Calculated properties

tetragonal Au3 Ho1 [No. 139] by PBE → density ρ 15.64 g/cm³, ΔE vs. competing phases 44 meV atom⁻¹, electronic DOS g(EF) 0.43 per eV per atom
hexagonal Ba2 Pt1 Si3 [No. 191] by PBE → calculated band gap 0.00 eV
tetragonal ordered HgBr0.5Cl0.5 [No. 107] by G0W0 with spin-orbit coupling → calculated band gap 3.60 eV
Ti3ZnAl6 [Cmmm] by r2SCAN → magnetic moment per atom 0.00 μ_B/atom
cubic Na3 Ta1 Te4 [No. 215] by PBE → magnetic moment per atom 0.00 μ_B/atom
KCr2O4 [P21/m] by r²SCAN+rVV10 → density ρ 3.77 g/cm³, ΔE vs. competing phases 35 meV atom⁻¹, atomisation energy per atom 5.13 eV per atom, electronic DOS g(EF) 0.55 per eV per atom
cubic Al1 Ni1 Pt2 [No. 225] by r2SCAN → highest magnetic moment on any atom 0.53 μB, Js 0.09 T, absolute spin polarisation at the Fermi level 44 %, magnetic energy difference ΔE = E_other − EFM (lowest-energy other order) 6 meV per magnetic atom
orthorhombic Cl5 Cs3 Hg1 [No. 17] by r²SCAN+rVV10 → formation energy from the elements -1.82 eV per atom
tetragonal Be2 Co4 Nb1 Si2 [No. 123] by r2SCAN → mean atomic volume 10.8 Å³/atom
tetragonal Co7 Ni1 [No. 129] by r2SCAN → mean atomic volume 10.8 Å³/atom
rhombohedral La2 O5 Th1 [No. 166] by HSE06 → magnetic moment per atom 0.00 μ_B/atom
hexagonal Br6 Ga2 Ti1 [No. 186] by HSE06 → calculated Eg^dir 2.44 eV
tetragonal O3 U1 [No. 127] by r2SCAN → mean atomic volume 18.2 Å³/atom; vs observed: O3 U1 (Pm-3m): volume 18.06 Å³/atom (diffraction)
monoclinic Al1 Be1 Cs1 F6 [No. 11] by r2SCAN → magnetic moment per atom 0.00 μ_B/atom
orthorhombic Co2 Cs1 Te2 [No. 65] by r2SCAN → density ρ 6.02 g/cm³, ΔE vs. competing phases 93 meV atom⁻¹, atomisation energy per atom 3.33 eV per atom
K2Be5H12 [P1] by r2SCAN → density ρ 1.15 g/cm³, ΔE vs. competing phases 0 meV atom⁻¹, atomisation energy per atom 2.76 eV per atom
orthorhombic O3 Ti1 Tl2 [No. 62] by r2SCAN → formation energy from the elements -2.08 eV per atom
tetragonal Ir2 Rh1 Si1 [No. 140] by PBE → mean atomic volume 13.9 Å³/atom
hexagonal Ga2 Tb1 [No. 191] by r2SCAN (remark: 4f moments left out) → magnetic moment per atom 0.00 μ_B/atom
K2PtAs2 [Cmmm] by a learned potential, which relaxed it where DFT didn't → MLIP-optimized volume 26.77 Å³/atom, E_form (relaxed and evaluated with an ML potential) -0.440 eV per atom, E_hull (ML potential only, no DFT relaxation) 83 meV atom⁻¹
TbOsSi2 [Cmcm], no spin by PBE → density ρ 9.35 g/cm³, electronic DOS g(EF) 0.50 per eV per atom
Ra3CuBeO5 [P21/m] by r2SCAN → formation energy from the elements -2.30 eV per atom
Li2MgPb [Fm-3m] by PBE → mean atomic volume 19.9 Å³/atom; vs observed: volume 19.49 Å³/atom (diffraction)
trigonal As1 Be2 Ga1 Te2 [No. 156] by r²SCAN+rVV10 → magnetic moment per atom 0.00 μ_B/atom